First-principles data

## rhombohedral ordered Ga0.75Al0.25P (R3m, no. 160), under 3 GPa pressure
r2SCAN+rVV10 results
electron effective mass: 0.39 electron masses

## orthorhombic Ni3Pd3Li2 (Pbam, no. 55)
PBE results
formation energy: -0.17 eV per atom

## tetragonal CrBa2Si2O8 (P4bm, no. 100)
WC results
remark: doubtful: it includes the strain energy of another functional's geometry
formation energy: -2.80 eV per atom

## MgScSe2I (I-4m2)
PBEsol+SOC results
hole mass (harmonic mean over directions): 1.148 m_e

## monoclinic BiSbSeTe2 (Cm, no. 8)
PET-OMat-S+D3(BJ) (machine-learned potential) results
volume: 31.0 Å³ per atom

## rhombohedral AlInMgO4 (R3m, no. 160), uniaxial strain ∥ [1-100]: -1%
PBE results
electron effective mass: 0.30 electron masses

## trigonal Ge2V2Te5 (P3m1, no. 156)
PBEsol results
remark: doubtful: it includes the strain energy of another functional's geometry
energy relative to the P-3m1 order with 29% unlike pairs: -10.20 meV/atom

## rhombohedral AlIn6P5As2 (R3m, no. 160), +1.5% (0001) biaxial strain
LAK results
hole mass (harmonic mean over directions): 0.244 m_e

## hexagonal GaInSc2O6 (P-6m2, no. 187)
r2SCAN0 results
calculated band gap: 5.11 eV

## hexagonal MoTiN2 (P-6m2, no. 187)
PBEsol results
formation energy: -1.12 eV per atom

## orthorhombic KRbS3 (Cmc21, no. 36), ε = +3% along [001], all other strain components zero
PET-OMat-S (machine-learned potential) results
energy relative to the unstrained cell: 1.386 meV/atom
uniaxial stress, positive in tension: 0.456 GPa

## Tl3MnF6 (R-3)
PBE+U results
magnetic moment: 0.40 μB per atom

## orthorhombic SnNi2Ag (Pmm2, no. 25)
r2SCAN results
volume: 14.5 Å³ per atom

## monoclinic ordered MoS1.75Se0.25 (Cm, no. 8), uniaxial strain ∥ [010]: +1%
GFN1-xTB (tight binding) results
remark: doubtful: it relaxed to a cell whose proportions differ from the given one's by over 8%
calculated band gap: 0.85 eV

## orthorhombic Ge5Si (Imm2, no. 44), biaxially strained by +1% in the (001) plane, cell otherwise fixed
r2SCAN0 results
remark: doubtful: the step to a band edge, which was taken from another method's bands, may not hold here
calculated band gap: 1.65 eV

## orthorhombic barium disulfide (Cmce, no. 64)
PBE+D3 results
calculated band gap: 1.88 eV
measured: BaS2 (C2/c): optical gap 2.7 eV (give or take 0.1, taken as an indirect gap, at room temperature, from a Tauc plot of transmittance, on a polycrystalline film)

## murashkoite (iron(III) phosphide)
PBE results
density of states within about 0.4 eV of the Fermi level: 0.439 states/eV per atom
largest spin moment on one atom: 0.698 μB
measured: ordered moment 0.41 μB (MnP type, for Fe, double-helix order)

## indium(II) telluride, two-dimensional (2D) nanosheet
PBEsol results
electron affinity: 4.15 eV

## trigonal Ru2Ta2CN3 (P3m1, no. 156)
optB88-vdW results
remark: doubtful: it includes the strain energy of another functional's geometry
formation energy: -0.07 eV per atom

## tetragonal Sn2LaNaO6 (P4/mmm, no. 123)
PBE results
calculated band gap: 1.72 eV

## Al2BN3 (P3m1)
PBEsol results
lowest optical phonon at the zone centre (negative if imaginary): 120.5 cm⁻¹
mean electronic relative permittivity: 4.823
long-wavelength refractive index (mean over directions): 2.196
birefringence (extraordinary less ordinary index): -0.014

## orthorhombic Tl2Cs2Br3Cl3 (Fmm2, no. 42), ε = +1.6% along [010], all other strain components zero
PBEsol results
energy relative to the unstrained cell: 0.862 meV/atom
uniaxial stress, positive in tension: 0.546 GPa

## orthorhombic Ti2ZrPb3O9 (Cmmm, no. 65), under 1.5 GPa pressure
PBEsol results
volume: 12.7 Å³ per atom

## Mn2VSbTe5, sheet, +2% biaxial strain in its plane
PBE results
magnetic moment: 1.31 μB per atom